TiSe2, sheet
functional: WC
average DOS within approximately ±0.2 eV of the Fermi level: 0.274 states/eV per atom

W in Im-3m
functional: revPBE
average DOS within approximately ±0.2 eV of the Fermi level: 0.444 states/eV per atom
average Fermi velocity: 7.941 10⁵ m/s
G_VRH: 146.1 GPa
aggregate Young's modulus Y (VRH): 376.7 GPa
stiffness matrix element C11: 501.9 GPa
stiffness matrix element C12: 195.3 GPa
measured: shear modulus = 161 GPa (bcc), Young's modulus = 410 GPa (bcc, 293 K), C11 = 522.39 GPa (cubic, single crystal, 297 K), C12 = 198 GPa (bcc, single crystal, 298 K)

zinc-blende ZnSe in F-43m, (110)-plane biaxial strain: -0.75%
functional: GGA-PBEsol
remark: doubtful
static dielectric constant: 10
measured: unstrained ZnSe (zincblende, F-43m): static permittivity = 9.2

ordered Hf0.25Zr0.5Ti0.25N in Pmm2
functional: MACE-MPA-0 (machine-learned potential)
G_VRH: 132.8 GPa
aggregate Young's modulus Y (VRH): 340.9 GPa
Poisson's ratio (Hill): 0.284
polycrystalline longitudinal sound velocity: 7.241 km s⁻¹
speed of sound (shear waves, polycrystal): 3.979 km s⁻¹
θD from elastic constants: 585.0 K

Pd9Fe in P-6m2, fixed FeCo9 cell
functional: GGA-PBE
average nearest-neighbor distance ⟨dNN⟩: 2.448 Å
mean distance between the palladium site and the 12 closest atoms: 2.496 Å

NbTa2ZrN4 in Cmmm, under 1.5 GPa pressure
functional: r²SCAN
cell parameter a: 6.259 Å
b-axis length: 8.871 Å
lattice parameter c: 3.153 Å
density: 11.42 g/cm3
average nearest-neighbor distance ⟨dNN⟩: 2.213 Å
minimum first-shell distance around N: 2.204 Å

Co2Fe3V3 in P-4m2, (001)-plane biaxial strain: +1%
functional: MACE-MPA-0 (machine-learned potential)
atomic volume: 12 Å³/atom

NaH2AlCO5 in Imma, -2% [001] uniaxial strain
functional: PET-OMat-S (machine-learned potential)
atomic volume: 10 Å³/atom
measured: unstrained NaH2AlCO5 (Imma): volume = 9.84 Å³/atom (diffraction)

Bi2Ca2O5 in P2_1/c
functional: SCAN
remark: doubtful: it includes the strain energy of another functional's geometry
formation energy from the elements: -2.1 eV per atom

CuPt-ordered In0.5Al0.5P, (0001)-plane biaxial strain: -2.4%
functional: PW91
effective mass of electrons: 0.30 m₀

ordered Mo0.5W0.5Co3 in P-6m2
functional: GGA-PBE
atomic volume: 12 Å³/atom

ordered Hf0.5Zr0.5O2 in P-4m2, (001)-plane biaxial strain: +1.6%
functional: GGA-PBEsol
cell parameter a: 3.626 Å
lattice parameter c: 5.122 Å
density: 8.227 g/cm3
average nearest-neighbor distance ⟨dNN⟩: 2.082 Å
minimum first-shell distance around Zr: 2.087 Å
longest Zr–neighbour distance in the first coordination sphere: 2.087 Å

PdCo4Fe5 in P4/mmm, (001)-plane biaxial strain: -0.5%
functional: GGA-PBEsol
strain perpendicular to the (001) plane: 0.669 %

AlGa2In3As6 in C222
functional: GGA-PBEsol
formation energy from the elements: -0.3 eV per atom

ReWO6, two-dimensional (2D) nanosheet, fixed WMoO6 cell
functional: GGA-PBEsol
average nearest-neighbor distance ⟨dNN⟩: 1.812 Å
out-of-plane distance between the outermost atoms: 6.300 Å
mean distance between the rhenium site and the 5 closest atoms: 1.870 Å

AuBr, sheet, +6% uniaxial strain in its plane, at right angles to a shortest lattice vector, other dimensions held
functional: WC
IP: 5.3 eV

ordered Ge0.25Si0.75O2 in C2/m, (100)-plane biaxial strain: +3%
functional: PBE0@PBE
calculated band gap: 5.7 eV

GeSi11 in P-4m2
functional: r²SCAN
calculated smallest direct gap: 0.837 eV

GaP in R-3m, (0001) plane strained biaxially by +1.5%, remaining dimensions unchanged
functional: GGA-PBE
calculated smallest direct gap: 0.925 eV
measured: unstrained GaP (F-43m): smallest direct gap = 2.74 eV (gap at the Γ point)

ordered ZnS0.2Te0.8 in R3m
functional: PET-MAD-S 1.6 (machine-learned potential)
G_VRH: 25.60 GPa
aggregate Young's modulus Y (VRH): 65.74 GPa
Poisson's ratio (Hill): 0.284
polycrystalline longitudinal sound velocity: 3.962 km s⁻¹
speed of sound (shear waves, polycrystal): 2.175 km s⁻¹
θD from elastic constants: 241.6 K

ordered InGa0.5Al0.5O3 in R3, (0001)-plane biaxial strain: -3%
functional: LDA
calculated smallest direct gap: 2.302 eV

AlGaCO in P3m1, +1.2% [0001] uniaxial strain
functional: MACE-MPA-0 (machine-learned potential)
remark: doubtful: it relaxed to a cell whose proportions differ from the given one's by over 8%
atomic volume: 12 Å³/atom

2H-WSe2 in P63/mmc, +1% biaxial strain in the (0001) plane
functional: PBE+D3(BJ)
strain perpendicular to the (0001) plane: -0.378 %

NiBr2 in R-3m
functional: rev-vdW-DF2
density: 5.297 g/cm3
average nearest-neighbor distance ⟨dNN⟩: 2.531 Å
cell parameter a: 3.645 Å
lattice parameter c: 17.86 Å
mean distance between the bromine site and the 3 closest atoms: 2.531 Å
measured: density = 5.1 g/cm³, a = 3.71, c = 18.3 Å (CdCl2 type, 298 K)